* tetragonal CsKCa$_{2}$Sb$_{2}$ (P4mm), lattice parameters set to CsKCa$_{2}$Bi$_{2}$ values: DD-RSH-CAM computed E$_{g}$ 2.26 eV
* trigonal Ba$_{3}$SrNb$_{2}$O$_{9}$ (P$\bar{3}$m1), +2.4% [11$\bar{2}$0] uniaxial strain: WC computed E$_{g}$ 2.85 eV
* Ti6CoPt (I4/mmm), +1% biaxial strain in the (001) plane: DFT-HSE06 (remark: doubtful: the average over energy may be far from the value at the Fermi level itself, and can even change the other way) average DOS within approximately ±0.2 eV of the Fermi level 0.843 states/eV per atom
* hexagonal ordered GaSe$_{0.75}$S$_{0.25}$ (P6$_{3}$mc), at 1.5 GPa: HSE06+D3 volume per atom 23.0 Å^3/atom
* BaFePtP2 (F222), -1.5% uniaxial strain along [110]: CHGNet 0.3.0 (machine-learned potential) volume per atom 19.9 Å^3/atom
* trigonal Pt$_{5}$S$_{3}$Se$_{6}$Te (P3m1): rev-vdW-DF2 heat of formation -0.38 eV per atom
* C4S6 (P21/c), -3% biaxial strain in the (010) plane, other dimensions held: rVV10 (remark: doubtful) electron effective mass 1.52 mₑ
* MgB2GeO6 (R-3): GW (G₀W₀@r²SCAN) computed minimum vertical band gap 7.885 eV
* orthorhombic ordered AlAs$_{0.8}$Sb$_{0.2}$ (Imm2): GFN1-xTB (tight binding) lowest zone-centre optic mode frequency (negative when imaginary) -26.15 1/cm
* MgSn3O4 (I4mm), +2.4% shear strain between [110] and [001]: SevenNet-0+D3(BJ) (machine-learned potential) E(ε) − E(0) 0.064 meV per atom, shear stress 0.052 GPa
* tetragonal MnSn$_{2}$ (I4/mcm): DFT-r2SCAN average DOS within approximately ±0.2 eV of the Fermi level 0.619 states/eV per atom, spin polarization near E$_{F}$ -36.35 %, largest single-site spin moment (m$_{max}$) 3.681 Bohr magnetons; vs experiment: ordered moment = 2.36 μB (CuAl2 (C16) type, for Mn, 77 K, neutron diffraction)
* tetragonal Lu$_{2}$BiO$_{2}$ (I4/mmm): DFT-r2SCAN K$_{0}$ 81 GPa
* monoclinic LaBi$_{3}$Mo$_{4}$N$_{12}$ (C2): vdW-DF3-opt2 harmonic average of the effective mass of holes over crystal directions 1.040 mₑ
* cubic Au$_{7}$Pb (Fm$\bar{3}$m): EAM (force field) isotropic aggregate V$_{P}$ 2.940 km s⁻¹, polycrystalline transverse sound velocity 0.999 km s⁻¹, elastic Debye temperature θ$_{D}$ 128.0 K
* Au4Ag2Cd3 (C2/m): DFT-r2SCAN minimum first-shell coordination distance d$_{min}$ of Cd 2.770 Å, longest Cd–X distance (X = first-shell neighbor) 3.024 Å
* trigonal MoTa$_{2}$Se$_{3}$Te$_{3}$ (P3m1): SCAN+rVV10 heat of formation -0.47 eV per atom
* tetragonal S (P4$_{2}$/mnm), at 4 GPa: TASK (remark: doubtful) average DOS within approximately ±0.2 eV of the Fermi level 0.505 states/eV per atom, average Fermi velocity 5.905 10⁵ m/s
* triclinic Li$_{4}$SnSiS$_{6}$ (P1), +4.5% [100] uniaxial strain: PBEsol+D3 computed E$_{g}$ 2.22 eV
* orthorhombic La$_{8}$Ga$_{6}$AlTl (Fmm2): TM (remark: doubtful: it includes the strain energy of another functional's geometry) heat of formation -0.56 eV per atom
* delta-TiH2 (Fm-3m), +1% uniaxial strain along [110]: DFT (LDA) volume per atom 6.8 Å^3/atom; vs experiment: unstrained TiH2 (Fm-3m): volume = 7.25 Å³/atom (diffraction)
* rhombohedral AgMnS$_{2}$ (R3m): SCAN (remark: doubtful: it includes the strain energy of another functional's geometry) heat of formation -0.48 eV per atom
* cubic ZrOs$_{2}$Sn (Fm$\bar{3}$m): PET-OMat-S (machine-learned potential) G$_{Hill}$ 100.8 GPa, VRH-averaged elastic modulus E 260.4 GPa, elastic stiffness coefficient c$_{11}$ 323.5 GPa, elastic stiffness coefficient c$_{12}$ 151.4 GPa, elastic stiffness coefficient c$_{44}$ 112.0 GPa, VRH Poisson's ratio 0.292
* tetragonal Ti$_{2}$Fe$_{2}$Rh$_{2}$ZnAl (P$\bar{4}$m2): PET-OMat-S (machine-learned potential) elastic stiffness coefficient c$_{44}$ 92.87 GPa, VRH Poisson's ratio 0.289, isotropic aggregate V$_{P}$ 6.120 km s⁻¹, polycrystalline transverse sound velocity 3.332 km s⁻¹, elastic Debye temperature θ$_{D}$ 466.8 K
* ordered Hf$_{0.75}$Ti$_{0.25}$S$_{2}$, nanosheet, ε$_{biax}$ = +3% in plane: HISS computed E$_{g}$ 2.26 eV
* tetragonal Mg$_{4}$GaPb (P4/mmm): DFT-r2SCAN volume per atom 24.4 Å^3/atom
* tetragonal La$_{4}$Pb$_{2}$O (I4/mmm): DFT-r2SCAN a-axis length 4.863 Å, lattice parameter c 17.99 Å, theoretical density 7.696 g/cm^3, average nearest-neighbor distance ⟨d$_{NN}$⟩ 2.894 Å, minimum first-shell coordination distance d$_{min}$ of La 2.431 Å, longest La–X distance (X = first-shell neighbor) 3.990 Å
* orthorhombic SrCaAgN (Cmcm): optB88-vdW (remark: doubtful: it includes the strain energy of another functional's geometry) heat of formation -0.76 eV per atom
* cubic Fr$_{2}$NiF$_{6}$ (Fm$\bar{3}$m): DFT-HSE06 volume per atom 21.5 Å^3/atom
* cubic perovskite PbZrO$_{3}$: r²SCAN+rVV10 median optical transition energy 6.253 eV
* trigonal Ti$_{3}$TaMg$_{2}$C$_{2}$ (P3m1): PET-MAD-S 1.6 (machine-learned potential) (remark: without LO-TO splitting) maximum zone-center phonon frequency (no LO-TO splitting) 664 1/cm
* tetragonal MgNiGa (I4mm): DFT (LDA) average DOS within approximately ±0.2 eV of the Fermi level 0.373 states/eV per atom, average Fermi velocity 6.059 10⁵ m/s
* orthorhombic NiRuAl$_{3}$ (Cmmm): DFT-r2SCAN a-axis length 4.230 Å, lattice constant b 14.61 Å, lattice parameter c 4.240 Å, theoretical density 6.102 g/cm^3, average nearest-neighbor distance ⟨d$_{NN}$⟩ 2.494 Å